When Rh₂Ti [No. 65] is calculated with HISS, the calculated band gap is 0.00 eV.
We ran HSE06 on Ge6S2Te3Se [Cm] (remark: doubtful: it relaxed to a cell whose proportions differ from the given one's by over 8%) and found that its heat of formation is -0.09 eV per atom.
When unstrained InSb (zincblende, F-43m) is measured, the highest zone-centre phonon is 179.6 cm⁻¹ (300 K, polarized micro-Raman). When InSb ((111) biaxial strain, ε = +1.5%) is calculated with PBEsol (remark: without LO-TO splitting), the highest Γ-point phonon frequency is 171 cm⁻¹.
We ran PBEsol on Ge₅C₃ [No. 8] ((001) biaxial strain, ε = -1%) and found that its cell volume per atom is 14.2 Å³ per atom.
We ran LDA on Ga₄N₂PAs [No. 160] (in the unit cell of Al₄N₂PAs) and found that its electronic density of states near the Fermi level (within about 0.2 eV) is 0.087 states/eV per atom.
We ran PBEsol on AuKBaF₆ [No. 5] (remark: doubtful: it relaxed to a cell whose proportions differ from the given one's by over 8%) and found that its cell volume per atom is 19.0 Å³ per atom.
When BaZnOTe [P63mc] is calculated with r2SCAN, the average electron effective mass is 0.21 m_e.
When Ag₂Hf [No. 129] is calculated with LDA (remark: without LO-TO splitting), the highest Γ-point phonon frequency is 190 cm⁻¹.
We ran BLYP on Zn₃Sr₂ [No. 71] (remark: doubtful: it includes the strain energy of another functional's geometry) and found that its heat of formation is -0.30 eV per atom.
When V2CGe [R3m] is calculated with PBEsol, the electronic density of states near the Fermi level (within about 0.2 eV) is 0.660 states/eV per atom, the average Fermi velocity is 3.167 10⁵ m/s, the Voigt–Reuss–Hill shear modulus is 116.6 GPa, the Young's modulus (Voigt–Reuss–Hill average) is 293.6 GPa, the direction-averaged Drude plasma frequency is 4.302 eV and the basal-plane Drude plasma energy ħω_p is 4.667 eV.
When Tl₂CuPSe₂ [No. 119] is calculated with r2SCAN, the calculated band gap is 0.00 eV.
When PdRu₅Si₄ [No. 123] is calculated with MS2, the electronic density of states near the Fermi level (within about 0.2 eV) is 0.648 states/eV per atom.
When K4CdBi2 [R-3m] is calculated with PBEsol, the C33 is 27.60 GPa, the C44 is 2.65 GPa, the isotropic Poisson ratio (VRH) is 0.306, the polycrystalline P-wave velocity is 2.311 km/s, the polycrystalline shear wave velocity is 1.220 km/s and the elastic Debye temperature θD is 113.6 K.
When GaSr₃O [No. 221] is calculated with HSE06, the heat of formation is -1.27 eV per atom.
We ran HSE06 on SnGe2C [Pmm2] and found that its electronic density of states near the Fermi level (within about 0.4 eV) is 0.205 states/eV per atom.
We ran CHGNet 0.3.0+D3(BJ) (machine-learned potential) on Al₂Sc₃N₅ [No. 166] ((0001) biaxial strain, ε = +3%) and found that its strain energy is 17.90 meV/atom and its average in-plane normal stress (+ tensile, − compressive) is 9.213 GPa.